{"formula": "SnGeSi₄N₈", "sg": "No. 6", "case": "-1.5% equibiaxial strain in (001)", "xc": "HSE06@PBE", "calculated smallest direct gap [eV]": 4.102}
{"formula": "Ti₂PbSrO₆", "sg": "No. 25", "xc": "r2SCAN meta-GGA", "remark": "doubtful", "mean electron mass [electron masses]": 0.75}
{"formula": "SnSe", "sg": "No. 216", "measured": "SnSe (Pnma): formation enthalpy -92 kJ/mol, or -0.477 eV/atom (298 K)", "xc": "DFT (PBEsol)", "energy of formation [eV per atom]": -0.1}
{"formula": "SnPtMn", "sg": "No. 131", "xc": "MACE-MPA-0 (machine-learned potential)", "lowest optical phonon at the zone centre (negative if imaginary) [cm⁻¹]": 81.95}
{"formula": "Al₆Cu₅Ir", "sg": "No. 47", "xc": "DFT (PBE)", "density of states within about 0.4 eV of the Fermi level [states/eV per atom]": 0.231}
{"formula": "AgLi₄F₅", "sg": "No. 12", "case": "-0.75% equibiaxial strain in (001)", "xc": "DFT (PBEsol)", "energy relative to the unstrained cell [meV/atom]": 0.652, "mean in-plane stress, positive in tension [GPa]": -0.903}
{"formula": "SrCl₂", "sg": "No. 58", "case": "lattice fixed to that of CaCl₂", "measured": "unstrained SrCl2 (Fm-3m): band gap 7.5 eV", "xc": "GW (G0W0@PBE)", "calculated band gap [eV]": 8.1}
{"formula": "hcp Hf", "sg": "No. 194", "measured": "C44 55.7 GPa, Poisson's ratio 0.3 (hcp), longitudinal speed of sound 3.84 km/s (polycrystal), transverse speed of sound 2000 m/s (hcp), Debye temperature 252 K (99.96% purity)", "xc": "PET-MAD-S 1.6 (machine-learned potential)", "elastic constant C44 [GPa]": 42.25, "Poisson's ratio (Hill average)": 0.248, "longitudinal speed of sound in a polycrystal [km/s]": 3.331, "transverse speed of sound in a polycrystal [km/s]": 1.928, "elastic Debye temperature [K]": 225.6}
{"formula": "GdRh3B", "sg": "Pm-3m", "case": "-3.6% uniaxial strain along [001]", "xc": "DFT-LDA", "density of states within about 0.2 eV of the Fermi level [states/eV per atom]": 0.677, "spin polarisation near the Fermi level [%]": 0.11, "largest spin moment on one atom [μB]": 6.907}
{"formula": "ZrSSe", "case": "sheet", "xc": "HSE06@PBE", "ionization potential [eV]": 6.1}
{"formula": "GaBiN₂", "sg": "No. 156", "case": "lattice fixed to that of InGaN₂", "xc": "DFT-LDA", "density of states within about 0.2 eV of the Fermi level [states/eV per atom]": 0.129}
{"formula": "Co₂NaF₇", "sg": "No. 15", "xc": "PBE+U", "energy of formation [eV per atom]": -2.4}
{"formula": "NbHfCSi", "sg": "No. 160", "xc": "PET-MAD-S 1.6 (machine-learned potential)", "bulk modulus [GPa]": 167}
{"formula": "Cd₄CaSrSb₄", "sg": "No. 164", "case": "+0.5% equibiaxial strain in (0001)", "xc": "DFT (PBEsol)", "strain normal to the (0001) plane [%]": -0.387}
{"formula": "Ga₃InAs₂Sb₂", "sg": "No. 6", "xc": "DFT (PBEsol)", "volume [Å³ per atom]": 27}
{"formula": "B₂NAs", "sg": "No. 115", "case": "uniaxially strained by -1.5% along [001], zero transverse strain", "xc": "GFN1-xTB (tight binding)", "calculated band gap [eV]": 2.0}
{"formula": "6H-SiC", "sg": "No. 186", "case": "P63mc (form 2) before relaxation", "measured": "SiC (3C, F-43m): smallest direct gap 6.0 eV (298 K)", "xc": "DFT (PBE)", "calculated smallest direct gap [eV]": 3.125}
{"formula": "Ni₂MgO₄", "sg": "No. 227", "xc": "DFT (PBE)", "density of states within about 0.4 eV of the Fermi level [states/eV per atom]": 0.518, "spin polarisation near the Fermi level [%]": 94.06, "largest spin moment on one atom [μB]": 0.784}
{"formula": "V₂Cu₃Sb₄", "sg": "No. 194", "case": "ε_[11̄00] = -1.5%, uniaxial", "xc": "RPBE", "density of states within about 0.4 eV of the Fermi level [states/eV per atom]": 0.496, "energy relative to the unstrained cell [meV/atom]": 1.919, "uniaxial stress, positive in tension [GPa]": -2.039}
{"formula": "TlAlS₂", "sg": "No. 194", "case": "lattice fixed to that of ScTlS₂", "xc": "DFT-LDA", "calculated band gap [eV]": 0.0}
{"formula": "TiW2MoS8", "sg": "P3m1", "case": "+3% uniaxial strain along [11-20]", "xc": "optB88-vdW", "volume [Å³ per atom]": 19}
{"formula": "beta-Si3N4", "sg": "P63/m", "xc": "PBEsol+D3", "remark": "doubtful: it includes the strain energy of another functional's geometry", "energy relative to the P31c structure [meV/atom]": -2.72}
{"formula": "Ti₄SSe₆Te", "sg": "No. 156", "xc": "rev-vdW-DF2", "volume [Å³ per atom]": 22}
{"formula": "Fe2PtPd", "sg": "Pmmm", "xc": "SevenNet-0 (machine-learned potential)", "bulk modulus [GPa]": 132}
{"formula": "CsCl-type CsI", "sg": "Pm-3m", "measured": "band gap 6.1 eV (CsCl type)", "xc": "HSE06@PBE", "calculated band gap [eV]": 4.6}
{"formula": "WP", "sg": "No. 187", "measured": "WP (Pnma): Debye temperature 472 K (single crystal, calorimetric, low-temperature specific heat)", "xc": "PET-OMat-S (machine-learned potential)", "elastic constant C44 [GPa]": 171.3, "Poisson's ratio (Hill average)": 0.241, "longitudinal speed of sound in a polycrystal [km/s]": 5.896, "transverse speed of sound in a polycrystal [km/s]": 3.444, "elastic Debye temperature [K]": 465.2}
{"formula": "In₂B₂PBi₃", "sg": "No. 25", "xc": "PET-MAD-S 1.6 (machine-learned potential)", "remark": "doubtful: it relaxed to a cell whose proportions differ from the given one's by over 8%", "volume [Å³ per atom]": 27}
{"formula": "ZrCl₄", "sg": "No. 13", "case": "uniaxially strained by +2.4% along [100], zero transverse strain", "xc": "PET-MAD-S 1.6+D3(BJ) (machine-learned potential)", "energy relative to the unstrained cell [meV/atom]": 0.964, "uniaxial stress, positive in tension [GPa]": 0.419}
{"formula": "zeta-Fe2N-type W₂C", "measured": "W2C (hexagonal): formation enthalpy -26.4 kJ/mol (298 K)", "xc": "MACE-MPA-0 (machine-learned potential)", "energy of formation [eV per atom]": -0.1}
{"formula": "ordered W₀.₅Mo₀.₅O₃", "sg": "No. 74", "xc": "DFT-LDA", "remark": "doubtful: the gap is so narrow that the bands may be crossed or inverted", "calculated band gap [eV]": 0.1}
{"formula": "PbGeSiN₄", "sg": "No. 6", "xc": "DFT (PBEsol)", "mean electron mass [electron masses]": 0.21}
{"formula": "NbTa₃N₄O₄", "sg": "No. 8", "case": "+3% equibiaxial strain in (001)", "xc": "DFT-LDA", "calculated band gap [eV]": 1.9}